Simulation summary

We ran evGW0@r2SCAN on CsHO (Cmc2$_1$) (+3% biaxial (001) strain at constant perpendicular cell length) and found that its calculated minimum direct energy gap is 6.320 eV.
When antifluorite lithium oxide ((110) in-plane biaxial strain of +2.4%) is calculated with r2SCANh, the calculated minimum direct energy gap is 6.676 eV.
We ran DD-RSH-CAM on ordered ZnS$_{0.5}$Se$_{0.5}$ (P3m1) ((0001) in-plane biaxial strain of +1%) and found that its calculated minimum direct energy gap is 3.118 eV.
We ran MS1 on YScIn$_2$N$_4$ (Pmm2) (under uniaxial strain of -2% in the [001] direction) and found that its calculated minimum direct energy gap is 2.019 eV.
We ran MS2 on Ga$_2$AlPAs$_2$ (I-4m2) (at 1 GPa) and found that its calculated minimum direct energy gap is 1.870 eV.
When Sc$_2$CdO$_4$ (R3m) (constrained to the Sc$_2$ZnO$_4$ lattice) is calculated with HSE06, the calculated minimum direct energy gap is 4.030 eV.
When SnSi$_5$ (Imm2) is calculated with HSE03, the calculated minimum direct energy gap is 0.953 eV.
We ran HSE06 on ordered Sc$_{0.25}$Ga$_{0.25}$Al$_{0.5}$N (P-42m) ((001) in-plane biaxial strain of +0.5%) and found that its calculated minimum direct energy gap is 4.649 eV.
When fluorite-type strontium chloride is calculated with HSE06, the calculated minimum direct energy gap is 6.816 eV. Experimentally, it has a band gap of 7.5 eV.
When double perovskite NaLa$_2$TaO$_6$ ((010) in-plane biaxial strain of -1.6%) is calculated with HSE12s+SOC, the calculated minimum direct energy gap is 6.129 eV, the elastic strain energy is 3.933 meV/atom and the average in-plane normal stress (+ tensile, − compressive) is -2.944 GPa.
When MgGeP2O8 (C2/m) is calculated with DD-RSH-CAM, the calculated minimum direct energy gap is 8.203 eV.
We ran evGW@r2SCAN on Li$_3$BiSe$_3$S (Cm) and found that its calculated minimum direct energy gap is 2.433 eV.
We ran MS-B86bl on CsRb$_2$Ir$_3$S$_6$ (Cm) ((001) in-plane biaxial strain of -1%) and found that its calculated minimum direct energy gap is 1.617 eV.
When ordered Cd$_{0.25}$Zn$_{0.75}$Se$_{0.5}$Te$_{0.5}$ (R3m) is calculated with DSH, the calculated minimum direct energy gap is 1.201 eV.
We ran HSE06 on Cs4PI (R-3m) and found that its calculated minimum direct energy gap is 0.741 eV, its directional harmonic mean hole mass ⟨1/m$_h$*⟩⁻¹ is 2.290 m0, its Hill-averaged shear modulus G$_H$ is 3.38 GPa, its polycrystalline Young's modulus (Hill) is 8.82 GPa, its C11 is 12.62 GPa and its C12 is 6.45 GPa.
When ordered AlP$_{0.6}$Sb$_{0.4}$ (R3m) is calculated with r2SCAN50, the calculated minimum direct energy gap is 3.478 eV.
We ran HSE06 on MgHfSiO$_5$ (Cc) (constrained to the MgTiSiO$_5$ lattice) and found that its calculated minimum direct energy gap is 6.414 eV.
We ran HSE06 on ScGaAlN$_3$ (I4mm) and found that its calculated minimum direct energy gap is 1.979 eV.
When CsRbSbF$_5$ (Amm2) ((100) in-plane biaxial strain of -1.6%) is calculated with MS2, the calculated minimum direct energy gap is 5.113 eV.
We ran LDA on LiI (lithium iodide) (P-3m1) (under uniaxial strain of +0.5% in the [1-100] direction) and found that its calculated minimum direct energy gap is 3.923 eV. Experiment gives unstrained LiI (NaCl structure, Fm-3m) a band gap of 6.1 eV.
We ran r2SCANh on LaCuS$_2$ (P3m1) (at 3 GPa) and found that its calculated minimum direct energy gap is 2.881 eV.
When InGa$_2$AsP$_2$ (I-4m2) is calculated with PBE0-1/3, the calculated minimum direct energy gap is 2.719 eV.
We ran r2SCANh on CuPO$_4$ (I-4) (constrained to the CuAsO$_4$ lattice) and found that its calculated minimum direct energy gap is 1.648 eV.
When AgInTe2 (I-42d) (+0.75% uniaxial strain along [110]) is calculated with HSE06, the calculated minimum direct energy gap is 0.972 eV, the elastic strain energy is 0.236 meV/atom and the stress along the uniaxial loading direction (positive for tension) is 0.298 GPa. Experimentally, unstrained AgInTe2 (I-42d) has a smallest direct gap of 1.12 eV (300 K, absorption).
We ran PBEsol on In2Al5As4P3 (R3m) (+0.5% biaxial strain in the (0001) plane) and found that its calculated minimum direct energy gap is 1.091 eV.
We ran optB88-vdW on gamma-silicon nitride (Fd-3m) ([001], [110] shear strain component = +1.8%) and found that its calculated minimum direct energy gap is 3.353 eV. Experimentally, unstrained Si3N4 (Fd-3m) has a band gap of 5.05 eV.
We ran HSE06 on Rb$_2$MgGeTe$_4$ (I-42m) ((100) in-plane biaxial strain of -1.6%) and found that its calculated minimum direct energy gap is 1.738 eV.
When KGaSnS$_4$ (I-4) ((001) in-plane biaxial strain of -0.75%) is calculated with HSE06, the calculated minimum direct energy gap is 3.585 eV. In experiments on unstrained KGaSnS4 (cubic, Pa-3), the band gap is 2.1 eV.
We ran HSE06 on CsYHgBr$_6$ (P312) (at 1 GPa) and found that its calculated minimum direct energy gap is 3.179 eV.
When Ge$_4$SF$_6$ (R3) is calculated with HSE06+D3(BJ), the calculated minimum direct energy gap is 4.287 eV, the Hill-averaged shear modulus G$_H$ is 5.73 GPa, the polycrystalline Young's modulus (Hill) is 14.84 GPa, the C11 is 25.60 GPa, the C12 is 13.03 GPa and the C13 is 9.44 GPa.
We ran HSE06 on YNbO$_4$ (yttrium niobate) (P2/c) (at 2.5 GPa) and found that its calculated minimum direct energy gap is 5.346 eV. In the lab, YNbO4 (C2/c) at ambient pressure shows a band gap of 4.1 eV (powder, absorption edge and luminescence excitation).
When Mg$_3$Cd$_2$ZnSe$_6$ (P3m1) is calculated with HISS, the calculated minimum direct energy gap is 2.513 eV.